First-principles data

When CeOs2RhB2 (010) (Cmmm, No. 65) is calculated with r²SCAN, the surface formation energy is 2.18 J m⁻². We ran r²SCAN on rock-salt GdN and found that its atomic volume is 15.4 Å³ per atom. Experimentally, GdN (Fm-3m) has a volume of 15.62 Å³/atom (diffraction). When Li2PbZnO4 (I-42m, No. 121) is calculated with r2SCAN+rVV10, the volumetric mass density is 6.08 g/cm3, the signed distance to the hull of all other phases (positive above) is 40 meV per atom and the cohesive energy Ec is 4.03 eV/atom. We ran r2SCAN+rVV10 on the (001) surface of KCoO2 (P4/nmm) and found that its ionisation energy is 2.99 eV.